Calculated properties

[HSEsol+SOC] TiNbSb (space group P4/nmm, no. 129): cell volume per atom = 17.9 Å3/atom
[DFT-PBEsol] Ni2AuCuN (space group P4/mmm): cell volume per atom = 11.0 Å3/atom
[SevenNet-0 (machine-learned potential)] ScRhCoSi2 (space group F222): cell volume per atom = 14.7 Å3/atom
[PET-OMat-S (machine-learned potential)] TaFeGa5 (space group P4/mmm, no. 123), -2.25% biaxial strain in the (001) plane: cell volume per atom = 15.3 Å3/atom
[DFT-r2SCAN] VNi (space group P4/nmm, no. 129): cell volume per atom = 11.8 Å3/atom
[r²SCAN+D3(BJ)] C10H6As4Se4 (space group Fmmm, no. 69): cell volume per atom = 17.3 Å3/atom
[DFT-r2SCAN] NbMo (space group Pm-3m, no. 221), -3% uniaxial strain along [110]: cell volume per atom = 16.6 Å3/atom
[DFT-PBEsol] BaAg2ZnSb (space group Imm2, no. 44): cell volume per atom = 24.1 Å3/atom
[CHGNet 0.3.0 (machine-learned potential)] BaFePtP2 (space group F222, no. 22): cell volume per atom = 20.0 Å3/atom
[PET-OMat-S+D3(BJ) (machine-learned potential)] Kr (space group Im-3m, no. 229): cell volume per atom = 52.2 Å3/atom
[rev-vdW-DF2] SnSSe (space group P63mc): cell volume per atom = 24.8 Å3/atom
[PET-OMat-S (machine-learned potential)] Au2SnSb (space group P-6m2, no. 187): cell volume per atom = 24.1 Å3/atom
[CHGNet 0.3.0 (machine-learned potential)] MgSiO3 post-perovskite (space group Cmcm, no. 63), +2.4% uniaxial strain along [100]: cell volume per atom = 8.5 Å3/atom [expt.: unstrained MgSiO3 (Pbca): volume 10.43 Å³/atom (diffraction)]
[r²SCAN-L] MgLaAgSi2 (space group I-4m2, no. 119): cell volume per atom = 20.4 Å3/atom
[r²SCAN+rVV10] O1-NiO2 (space group P-3m1), started as C2/m: cell volume per atom = 9.6 Å3/atom
[vdW-DF3-opt1] PtAuF6 (space group R-3, no. 148), at 4 GPa: cell volume per atom = 12.6 Å3/atom
[BEEF-vdW] Na2HgBr4 (space group Cmmm, no. 65): cell volume per atom = 31.1 Å3/atom
[PET-MAD-S 1.6 (machine-learned potential)] TlSe-type In0.5Ga0.5Se: cell volume per atom = 26.2 Å3/atom
[DFT-PBEsol] cation-ordered rock-salt Li3NbO4: cell volume per atom = 9.2 Å3/atom [expt.: volume 9.30 Å³/atom (295 K, diffraction)]
[PET-OMat-S+D3(BJ) (machine-learned potential)] Bi2SSe2 (space group C2/m, no. 12), at 0.5 GPa: cell volume per atom = 27.7 Å3/atom
[DFT-PBEsol] ordered Sr3Al0.5In0.5O (space group Fm-3m, no. 225), -1.5% biaxial strain in the (001) plane: cell volume per atom = 26.8 Å3/atom
[DFT-PBEsol] Cd3Hg5S7Se (space group P3m1): cell volume per atom = 25.7 Å3/atom
[DFT-r2SCAN] V4Cr (space group R-3m, no. 166), -1% uniaxial strain along [0001]: cell volume per atom = 12.8 Å3/atom
[PET-OMat-S (machine-learned potential)] Ru4Ag2CuNi5 (space group Cm, no. 8), Cm order with 44% unlike pairs: cell volume per atom = 13.2 Å3/atom